Computed values

Within r2SCAN+rVV10, Sc10In3Te3 in #189 is found to have a density of 5.33 g/cm³, an energy above competing phases of 30 meV/atom, a cohesive energy of 4.35 eV/atom and a states at Fermi level of 0.49 per eV per atom.

spinel La2CdSe4 (111) was studied in r2SCAN+rVV10, where its surface energy equals 0.61 J/m2.

Pt2Cu in C2/m was studied in DFT-r2SCAN (remark: 68% if the elements aren't told apart), where its share of the equilibrium shape on its main form of face equals 32 %.

Cu7Ge in #11 was studied in DFT-r2SCAN, where its shear modulus equals 49 GPa and its Young's modulus equals 134 GPa.

Within DFT-r2SCAN, Ho3GaS6 in #36 is found to have a volume of 22.5 Å³/atom.

Within r2SCAN+rVV10, Na2MgBr4 in #65 is found to have a shear modulus of 12 GPa and a Young's modulus of 30 GPa.

Within r2SCAN+rVV10, ZrSnO3 in #38 is found to have a density of 5.96 g/cm³, an energy above competing phases of 193 meV/atom and a cohesive energy of 6.27 eV/atom.

Within DFT-r2SCAN, Mg2InSbO6 in R3 is found to have a volume of 11.2 Å³/atom.

A dilute P dopant in Mn2FeGe5 in #118 was studied in DFT-r2SCAN, where its heat of solution of P equals -0.08 eV, its heat of solution of P at saturation equals 1.26 eV and its change of volume by one atom of P equals 0.2 Å³.

Ti3ZnO in #63 was studied in r2SCAN+rVV10, where its formation energy equals -1.33 eV/atom.

bismuth bromide in #62 (ISPIN = 1) was studied in DFT-r2SCAN, where its volume equals 33.9 Å³/atom. As measured, BiBr3 (C2/m) has a volume of 36.37 Å³/atom (diffraction).

Within DFT-r2SCAN, CsBaFe4As4 (010) in #65 (remark: on (010), O next to Ba and Cs, H to As, Ba and Cs) is found to have a barrier to splitting adsorbed H2O in r2SCAN of 0.43 eV and a transition-state energy for splitting H2O in r2SCAN of -0.296 eV.

Within DFT-HSE06, Ca2HfO4 in Pbam is found to have a calculated least direct gap of 5.48 eV, a calculated band gap with spin-orbit coupling of 5.47 eV, a density of 5.82 g/cm³ and an energy above competing phases of 0 meV/atom.

Within r2SCAN+rVV10, LaScSi3 in #63 is found to have a bulk modulus of 96 GPa.

orthorhombic barium orthosilicate (face: (1 0 0)) was studied in DFT-r2SCAN, where its mean surface energy of the equilibrium shape equals 0.79 J/m², its share of the equilibrium shape on its main form of face equals 24 %, its flatness of the equilibrium shape equals 1.16, its elongation of the equilibrium shape equals 1.024, its sphericity of the equilibrium shape equals 0.94 and its formation energy of a 5 nm particle equals -3.163 eV per atom.

Within r2SCAN+rVV10, ordered CdTe0.2Se0.8 in #82 is found to have a bulk modulus of 51 GPa.

barium zinc fluoride in #36 was studied in DFT-r2SCAN, where its volume equals 14.8 Å³/atom. Experiment gives BaZnF4 (Cmc21) a volume of 14.87 Å³/atom (200 K, diffraction).

Within DFT-r2SCAN, LaGeSe3 in #14 is found to have an electronic permittivity by r2SCAN of 7.76.

CrI2Cl in #12 was studied in r2SCAN+rVV10 (remark: the magnetic order is undecided), where its magnetic moment equals 0.75 μB/atom.

K2HfSe3 in #36 was studied in r2SCAN+rVV10, where its calculated band gap equals 1.93 eV.

PbTiO4 (321) in #109 was studied in DFT-r2SCAN, where its surface energy equals 0.92 J/m2.

Within r2SCAN+rVV10, LaTa2Ge2 in #139 is found to have a volume of 20.5 Å³/atom.

Within r2SCAN+rVV10, ordered Cd0.25Zn0.75Te (210) in #215 is found to have a surface energy of 0.51 J/m2.

SrAg9Zn2 in I41/amd was studied in DFT-PBEsol, where its formation energy equals -0.12 eV/atom.

Within HSE06+MBD-FI, monoclinic gallium telluride (scheme: MBD-FI, parts: layers) is found to have an exfoliation energy in HSE06+MBD-FI of 12.7 meV/Å².

Within DFT-r2SCAN, NdZnPO in #166 is found to have a formation energy of -2.04 eV/atom.

A neutral C vacancy in Ta3AlC2 in P63/mmc was studied in DFT-r2SCAN, where its change of the net moment by a vacancy equals 0.00 μB.

SrAu10Zn2 (133) in #69 was studied in DFT-r2SCAN, where its surface energy equals 0.90 J/m2.

Within DFT-r2SCAN, KCaAs in #129 is found to have a volume of 33.3 Å³/atom.

BaGaN in #129 was studied in DFT-r2SCAN, where its volume equals 22.1 Å³/atom.

Within DFT-HSE06, Bi4Cu4W7O29(SeO3) in #1 (remark: the magnetic order is undecided) is found to have a magnetic moment of 0.04 μB/atom.

Within DFT-HSE06, Cu2CdGeTe2Se2 in C2 is found to have a calculated band gap of 0.77 eV.